Calculated properties

With PBE+D3(BJ), we obtain for Bi substituting for Se in HfSSe in P3m1 (25% Bi) a lattice constant a of 3.600 Å, a lattice constant c of 6.237 Å, a ⟨d_NN⟩ (dopant site, 3-fold coordination) of 3.044 Å and a relative change in volume per atom of 2.162 %. Calculations on the (110) facet of ordered Hf0.5Zr0.5O2 in I41/a (t_film = 3.6 Å) with HSE06@PBE yield a conduction band minimum below the vacuum level of 1.70 eV. Experiment gives In0.5Al0.5N (alloy, wurtzite, P63mc) an optical gap of 2.56 eV (film, sputtered on sapphire, degenerate n-type 10^20-10^21 cm-3, Burstein-Moss shifted). Calculations on ordered In0.5Al0.5N in R-3m with HSE06@PBE yield a computed largest spacing between adjacent energy levels near the Fermi level of 3.103 eV and a computed E_gap (HOMO-LUMO) of 3.103 eV. In the lab, Sb2Se3 (Pnma) shows an electron affinity of 4.15 eV. With PBEsol+D3, we obtain for a sheet of Sb2Se3 in Pnma (2 layers) a conduction band minimum below the vacuum level of 4.15 eV. With DFT (PBE), we obtain for TiRe in Cmmm a heat of formation of -0.30 eV atom⁻¹. With PBE+D3(BJ), we obtain for V2PAsS6 in Cm a lattice constant a of 5.965 Å, a lattice constant b of 10.64 Å, a lattice constant c of 6.451 Å, a calculated density of 3.445 g/cm^3, an average nearest-neighbor distance of 2.227 Å and a lattice parameter β (conventional cell) of 109.5 degrees. Calculations on the (10-10) surface of MnBi in P63/mmc (3.7 Å film) with DFT (PBEsol) yield a magnetic moment of 1.78 μ_B/atom. With DFT-LDA, we obtain for the (100) facet of TaMnGe4 in C2/m (t_film = 4.1 Å) an E_vac − E_F of 4.70 eV. With DFT (PBE), we obtain for a film, in (101) orientation, of CuO (t ≈ 8 Å, outermost O atoms replaced with Se) an electronic density of states near the Fermi level (within about 0.2 eV) of 0.429 states/eV per atom, a spin polarization near E_F of 3.67 % and a maximum spin magnetic moment on a single atom of 0.349 μB. When Ca2Mn3O8 (C2/m) is measured, the ordered moment is 2 μB (for Mn, 4 K, neutron powder diffraction). Calculations on Ca2Mn3O8 in C2/m with HSE06 hybrid DFT yield a computed largest spacing between adjacent energy levels near the Fermi level of 3.422 eV, a computed E_gap (HOMO-LUMO) of 3.422 eV and a maximum spin magnetic moment on a single atom of 2.979 μB. Calculations on the (11-20) facet of PbCdSSe in R3m (t_film = 8.0 Å) with r2SCAN meta-GGA yield a conduction band minimum below the vacuum level of 3.26 eV. Calculations on NaLaSn2O6 in Amm2 with HSE06@PBE yield a computed band-gap energy of 2.91 eV. With HSEsol, we obtain for the (10-10) facet of ordered Mg0.5Zn0.5Se in R-3m (t_film = 4.4 Å) a computed smallest direct gap of 0.954 eV. Calculations on the (001) surface of β-Ag2Te in P21/c (15.5 Å film) with r²SCAN+D3(BJ) (remark: doubtful: the gap is so narrow that the bands may be crossed or inverted) yield a computed smallest direct gap of 0.055 eV. With DFT (PBEsol), we obtain for Ta2Si in I4/mcm an electronic density of states near the Fermi level (within about 0.2 eV) of 0.556 states/eV per atom. With DFT-LDA, we obtain for Bi2Sb2S3Te3 in Cm a computed band-gap energy of 0.35 eV. With PBE+D3, we obtain for a 2D sheet of CdGeBr6 in R3 (3L) (remark: doubtful) an ionization potential (IP) of 6.85 eV. With r2SCAN meta-GGA, we obtain for Mo5As4 in I4/m a computed band-gap energy of 0.00 eV. Calculations on ilmenite CdSnO3 in R-3 with vdW-DF-cx (remark: doubtful: it includes the strain energy of another functional's geometry) yield a heat of formation of -1.54 eV atom⁻¹. With optB86b-vdW, we obtain for a sheet of PtSSe in C2/m (1 layer) an ionization potential (IP) of 6.05 eV. With revPBE+D3(BJ), we obtain for a neutral N vacancy (next to 4 Ga) in Ga2AlN3 in I-4m2 (30-atom cell) a total spin moment m_s of the cell of 0.994 μB and a maximum spin magnetic moment on a single atom of 0.171 μB. Calculations on ordered Sn0.5Ge0.5O2 in P-421m with HSE06 hybrid DFT yield a computed largest spacing between adjacent energy levels near the Fermi level of 2.861 eV and a computed E_gap (HOMO-LUMO) of 2.861 eV. With DFT (PBE), we obtain for the (11-20) facet of hexagonal MoP (t_film = 11.2 Å) (remark: doubtful: it includes the strain energy of another functional's geometry) a surface formation energy of 2.41 J/m². Calculations on the (11-20) surface of VSnH in P-6m2 (4.9 Å film) with revPBE yield an E_vac − E_F of 3.39 eV.